DFT results

[DFT-PBEsol] TiSnO₄ (space group No. 65): average volume per atom = 11.3 Å³/atom
[DFT-PBE] TlI-type AgCl (space group Cmcm): formation energy = -0.41 eV atom⁻¹ [experiment: AgCl (Fm-3m): formation enthalpy -127 kJ/mol, or -0.6581 eV/atom (298.15 K)]
[DFT-PBEsol] ordered Ga₀.₅Al₁.₅O₃ (space group No. 146): computed VBM–CBM gap = 4.77 eV [experiment: Ga0.5Al1.5O3 (alloy, R-3c): band gap 7.88 eV (film, XPS energy-loss onset)]
[PBE+rVV10L] MoVS2Se2 (space group P-6m2), -1.5% biaxial strain in the (0001) plane: average DOS within approximately ±0.2 eV of the Fermi level = 0.468 states/eV per atom, spin polarisation near the Fermi level = -33.00 %, maximum local spin moment = 0.619 μ_B
[DFT-PBEsol] fcc Al, under an applied pressure of 8 GPa: unit cell dimension a = 3.907 Å, ρ_calc = 3.006 g/cc, average nearest-neighbor distance = 2.762 Å, min. Al–1NN distance = 2.762 Å, maximum distance from Al to its first-shell neighbors = 2.762 Å, relative volume variation = -7.743 % [experiment: Al (fcc, Fm-3m) at ambient pressure: a = 4.04 Å (298 K), density 2.71 g/cm³ (293 K)]
[DFT-PBEsol] Au3Sn3Si (space group Cm): average volume per atom = 22.1 Å³/atom
[DFT-r2SCAN] CaFCl (space group No. 194), +1.5% uniaxial strain parallel to [11̄00]: computed VBM–CBM gap = 6.21 eV
[DFT-PBE] NaPF₆ (space group No. 225): average volume per atom = 15.7 Å³/atom [experiment: volume 13.79 Å³/atom (diffraction)]
[PBE+D3(BJ)] InAs (space group No. 186), at the lattice parameters of InP: computed VBM–CBM gap = 0.18 eV [experiment: InAs (wurtzite, P63mc): band gap 0.44 eV (nanostructure, 300 K, polarized photocurrent spectroscopy)]
[PET-OMAD-S (machine-learned potential)] Si₂N₂O (space group No. 36), under an applied pressure of 8 GPa: minimum optical phonon frequency ω_min at the Γ point (imaginary modes negative) = 214.7 1/cm
[PW91] AuTlGe (space group No. 186): computed VBM–CBM gap = 0.00 eV
[DFT-PBEsol] Pd2SiGe (space group Pmc21): formation energy = -0.55 eV atom⁻¹
[DFT-r2SCAN] NiTi (space group No. 11): average volume per atom = 13.5 Å³/atom [experiment: volume 13.70 Å³/atom (diffraction)]
[DFT-PBEsol] Pb3ZrTi2O9 (space group Pm), +0.8% uniaxial strain along [001]: average volume per atom = 13.2 Å³/atom
[GFN1-xTB (tight binding)] WMoS2Se2 (space group P-6m2), -1% biaxial strain in the (0001) plane (remark: doubtful: it relaxed to a cell whose proportions differ from the given one's by over 8%; without LO-TO splitting): ω_max(Γ) = 403 1/cm
[DFT-r2SCAN] Cd3Hg3Be5ZnS12 (space group P31m): m_e* = 0.21 m0
[DFT-PBEsol] HfSnSi₂O₈ (space group No. 6), under biaxial strain of +3% in the (001) plane: maximum distance from Si to its first-shell neighbors = 1.960 Å, strain component in the direction normal to (001) = -3.192 %
[DFT-HSE06] scheelite-type KTcO₄, under an applied pressure of 9 GPa: computed E_g^dir = 4.484 eV
[r2SCAN0] LiCaGaAs₂ (space group No. 156): computed VBM–CBM gap = 1.14 eV
[DFT-PBE] MnGa2S4, sheet, +1.5% biaxial strain in its plane: average nearest-neighbor distance = 2.359 Å, z_max − z_min of the atomic positions = 9.079 Å, min. Mn–1NN distance = 2.325 Å, maximum distance from Mn to its first-shell neighbors = 2.435 Å
[PBE0@PBE] Ge3Hf3N8 (space group R3): computed VBM–CBM gap = 2.94 eV
[DFT-r2SCAN] GaBC (space group P-6m2): average DOS within approximately ±0.2 eV of the Fermi level = 0.251 states/eV per atom, average electron speed at the Fermi level = 7.811 10⁵ m/s
[DFT-HSE06] VSnS₂Se₂, ultrathin sheet (remark: doubtful): maximum local spin moment = 1.361 μ_B
[PET-OMAD-S (machine-learned potential)] ordered Sn₀.₄Ge₀.₆Se₀.₆Te₀.₄ (space group No. 160), -1.2% uniaxial strain parallel to [010]: energy relative to the unstrained structure = 0.484 meV/atom, uniaxial stress (+ tensile, − compressive) = -0.526 GPa
[PET-OMat-S+D3(BJ) (machine-learned potential)] ordered Hf₀.₂₅Zr₀.₇₅Se₂ (space group No. 164) (remark: without LO-TO splitting): ω_max(Γ) = 255 1/cm
[DFT-PBE] Fe₂CoNiB₄ (space group No. 6), under biaxial strain of +1% in the (001) plane: magnetic moment = 0.15 μB per atom
[PET-OMat-S (machine-learned potential)] Co4GeSi3 (space group P21): Voigt–Reuss–Hill shear modulus = 102.0 GPa, polycrystalline Young's modulus (Hill) = 260.8 GPa, ν_H = 0.278, longitudinal wave speed c_L in a polycrystal = 6.773 km/s, polycrystalline transverse sound velocity = 3.754 km/s, Debye characteristic temperature from elastic data = 555.5 K
[SevenNet-0 (machine-learned potential)] cassiterite (SnO₂): bulk modulus B = 168 GPa [experiment: bulk modulus 211.73 GPa (rutile, 298 K, isothermal, Hill average from single-crystal constants, ultrasonic pulse)]
[DFT-r2SCAN] Pb₂TiSnO₆ (space group No. 25): computed VBM–CBM gap = 2.36 eV
[DFT-PBE] MnNiCl₄ (space group No. 65): maximum distance from Mn to its first-shell neighbors = 2.547 Å
[DFT-r2SCAN] SnWO₅ (space group No. 9), -2% uniaxial strain parallel to [010]: energy relative to the unstrained structure = 2.308 meV/atom, uniaxial stress (+ tensile, − compressive) = -2.804 GPa
[SevenNet-0 (machine-learned potential)] ordered Ga₀.₅Al₀.₅Sb (space group No. 160): minimum optical phonon frequency ω_min at the Γ point (imaginary modes negative) = 52.59 1/cm